According to LDA, RhPtIrAl3 [P4mm] has a N(E) within ~0.2 eV of E_F of 0.224 states/eV per atom. At the HSE06 level, Al5TaTi2 [Pmmm] shows a cell volume per atom of 15.9 Å3/atom. According to RS-DDH, InAgSiSe4 [I-4] has a calculated band-gap energy of 2.27 eV. According to revPBE0, ordered Sn0.75Ge0.25Te [Pm-3m] has a cell volume per atom of 31.0 Å3/atom. According to HSE06, B2PN [P-4m2] has a cell volume per atom of 8.6 Å3/atom. At the LDA level, ZrHf2S3Te3 [P3m1] shows a N(E) within ~0.2 eV of E_F of 0.301 states/eV per atom. According to r2SCAN, antiperovskite HgMn3N [Pm-3m] (remark: not the ground state) has a calculated band-gap energy of 0.00 eV. According to r2SCAN, PtMg2BaSi [I4mm] has a ρλ along the c-axis of 13.37 10⁻¹⁶ Ω m². At the r2SCAN level, ordered Hf0.5Zr1.5SnN [P3m1] shows a cell volume per atom of 17.1 Å3/atom. At the HSE06 level, Al2RhFe [P4/mmm] shows a bulk modulus B_0 of 190 GPa. According to HSE06, V3WSi2 [Fmm2] (on the lattice of Ta3WSi2) has a calculated band-gap energy of 0.00 eV. According to r2SCAN, B7NAs6 [R3] has a lattice constant a of 8.643 angstrom, a length of lattice vector c of 8.012 angstrom, a mass per unit volume of 5.182 g/cm3 and a mean nearest-neighbour distance of 1.893 angstrom. According to PBEsol, Cd5S4Se [Cm] (+1.5% uniaxial strain along [010]) has a calculated band-gap energy of 0.86 eV. According to r2SCAN+rVV10, α-Ga4GeO8 has a cell volume per atom of 10.8 Å3/atom. Experimentally, Ga4GeO8 (C2/m) has a volume of 10.84 Å³/atom (diffraction). According to PET-OMat-S (machine-learned potential), MgScPt [I4mm] has a cell volume per atom of 18.9 Å3/atom. According to SCAN+rVV10, CsRbHgGeSe4 [I222] has a cell volume per atom of 30.7 Å3/atom. According to r2SCAN, Ga2SiS [I-42d] (-1% [100] uniaxial strain) has a length of lattice vector c of 11.27 angstrom, a mass per unit volume of 3.863 g/cm3, a mean nearest-neighbour distance of 2.389 angstrom, a shortest S–neighbor distance in the first coordination shell of 2.438 angstrom, a longest S–X distance (X = first-shell neighbor) of 2.444 angstrom and a mean transverse normal strain of 0.337 %. At the AM05 level, Mo2NbZrN4 [Pmm2] shows a N(E) within ~0.2 eV of E_F of 0.297 states/eV per atom. At the r2SCAN level, In2Ni4YLa [P-6m2] shows an ab-plane electron-phonon resistivity at room temperature of 18.44 μΩ cm, a phonon-induced electrical resistivity in the c direction at room temperature of 46.30 μΩ cm, a dimensionless electron–phonon coupling λ_el-ph of 0.372 and an electron mean free path (EMFP) at room temperature of 5.952 nm. According to PBEsol, Ir3Mn [P4/mmm] (remark: not the ground state) has a N(E) within ~0.4 eV of E_F of 0.997 states/eV per atom and a largest local magnetic moment (spin contribution) of 2.312 μ_B. According to r2SCAN, M'-TaLuO4 ((100)-plane biaxial strain: +2.4%) has a longest Ta–X distance (X = first-shell neighbor) of 2.170 angstrom and an ε_zz (z normal to the (100) plane) of -1.305 %. At the LDA level, TaAgZn2 [P4mm] (on the lattice of TaCuZn2) shows a N(E) within ~0.2 eV of E_F of 0.293 states/eV per atom and an average band velocity magnitude at E_F of 7.275 10⁵ m/s. According to MACE-MPA-0 (machine-learned potential), TiCrNaS4 [Cm] has a cell volume per atom of 20.8 Å3/atom. According to HISS, AlGaZn3O6 [R3m] has a CBM effective mass of 0.33 mₑ. At the PBEsol+U level, SrPtAgGe2 [I-4m2] shows a cell volume per atom of 20.2 Å3/atom. According to HSE06, TaZrMn4 [F-43m] has a calculated band-gap energy of 0.00 eV. According to TM, Al3Ga2Ti [P-4m2] has a N(E) within ~0.2 eV of E_F of 0.395 states/eV per atom. According to DD-r2SCANH, ordered SrSi1.5Ge0.5O5 [P-1] (same cell size and shape as Ca2Si3GeO10) has a calculated band-gap energy of 8.24 eV. According to r2SCAN, CaBa2F6 [Immm] has a CBM effective mass of 0.53 mₑ. At the SevenNet-l3i5+D3(BJ) (machine-learned potential) level, GaBiO2S [P4mm] shows a heat of formation of -1.31 eV/atom. At the PET-OMat-S (machine-learned potential) level, MoTi5Sb2 [P-4m2] shows a heat of formation of -0.38 eV/atom. At the PBEsol level, ordered Sc0.25In0.25Al0.5N [P2/m] shows a Debye temperature (elastic) of 784.2 K.